DFT results

| Crystal | Space group | System | Functional | Remark | Result | expt. |
|---|---|---|---|---|---|---|
| tetragonal LaMn4Al8 intermetallic | I4/mmm | neutral aluminum on the manganese site, supercell size: 26 atoms, reference: pure elements | PBEsol | not the ground state | formation energy -0.13 eV | - |
| YbPtGe | Pnma | (010) surface, 8.7 Å film | r2SCAN | - | work function 3.92 eV | - |
| tetragonal LaY4Al5 intermetallic | P4/mmm | - | r²SCAN+SOC | - | density of states within about 0.4 eV of the Fermi level 0.415 states/eV per atom | - |
| TlCdBr3 | Pnma | (001) surface, 7.6 Å film | HISS | doubtful: it includes the strain energy of another functional's geometry | surface energy 0.08 J/m2 | - |
| monoclinic digallium pentatelluride (Ga2Te5) | C2/m | - | r²SCAN+D3(BJ) | - | mean distance from Te to its nearest neighbour 2.702 Å | - |
| trigonal Nb4Ga2BC | P-31m | - | BEEF-vdW | doubtful | energy of mixing from Nb2GaC and Nb2GaB in the P63/mmc structure -15.84 meV/atom | - |
| monoclinic Sc2Mn3ZnCd3 intermetallic | Cm | - | PBEsol | - | density of states within about 0.4 eV of the Fermi level 0.822 states/eV per atom; energy of mixing from Sc2Mn3Zn4 and Sc2Mn3Cd4 in the Fmmm structure 2.321 meV/atom | - |
| tetragonal Cr2Fe4AlGa intermetallic | P-4m2 | - | TPSS | - | net magnetic moment 1.67 μB/atom | - |
| B2 YAl | - | (110) surface, 10.1 Å thick | HSEsol | doubtful: it includes the strain energy of another functional's geometry | surface energy 1.25 J/m2 | - |
| CuSbSe | Pmn21 | (100) surface, 7.7 Å film | vdW-DF-cx | doubtful: it includes the strain energy of another functional's geometry | surface energy 0.66 J/m2 | - |
| tetragonal Zr2TiZn3 intermetallic | P4/mmm | (101) surface, 12.2 Å thick | r2SCAN | - | surface energy 2.07 J/m2 | - |
| triclinic KSO4 | P-1 | - | r2SCAN | - | lattice constant a 5.090 Å; lattice constant b 5.479 Å; lattice constant c 7.040 Å; density 2.501 g/cm³; mean distance to the nearest neighbour 1.665 Å; mean distance from S to its 3 nearest neighbours 1.441 Å | a = 5.115 Å (single crystal, single-crystal X-ray diffraction, on the paper's own axes), density 2480 kg/m³ (298 K) |
| monoclinic ZnHgSSe | Cc | - | MACE-MPA-0 (machine-learned potential) | - | formation energy -0.46 eV/atom | - |
| hexagonal Zr6GaAl intermetallic | P-6m2 | - | HSE06 | - | density of states within about 0.4 eV of the Fermi level 0.624 states/eV per atom | - |
| monoclinic palladium nickel germanide PdNi2Ge2 | Pm | (010) surface, 5.5 Å thick | r²SCAN+rVV10 | - | density of states within about 0.2 eV of the Fermi level 0.621 states/eV per atom | - |
| Ta3Ag2 | - | (110) film, about 7 Å thick | HSE12s | - | calculated band gap 0.00 eV | - |
| rhombohedral Al2NP | R3m | - | PBEsol | - | bulk modulus 114 GPa | - |
| tetragonal ZrTiCo2Ni12 intermetallic | I4/mmm | - | r2SCAN | - | net magnetic moment 0.52 μB/atom | - |
| monoclinic Cu8TiPt2 intermetallic | Cm | - | PBEsol | - | volume 12.5 Å³/atom | - |
| tetragonal In4NPAs2 | P-42m | germanium-on-arsenic substitution, 1 of 8 replaced | r²SCAN+SOC | - | substitution energy 1.43 eV | - |
| BaCaZn | P4/mmm | - | LDA | - | density of states within about 0.4 eV of the Fermi level 0.839 states/eV per atom | - |
| tetragonal HfTa5Mo4 intermetallic | P4/mmm | (101) surface, 9.5 Å thick | r2SCAN | - | density of states within about 0.2 eV of the Fermi level 0.994 states/eV per atom | - |
| trigonal rubidium mercury bismuth bromide RbHgBiBr6 | P312 | neutral argon in an interstitial position, supercell size: 27 atoms, reference: pure elements | PBEsol+D3(BJ) | doubtful: it includes the strain energy of another functional's geometry | formation energy 0.17 eV | - |
| orthorhombic strontium peroxide (SrO2) | Immm | (001) surface, 9.7 Å thick | r²SCAN+rVV10 | - | electron affinity 1.25 eV | - |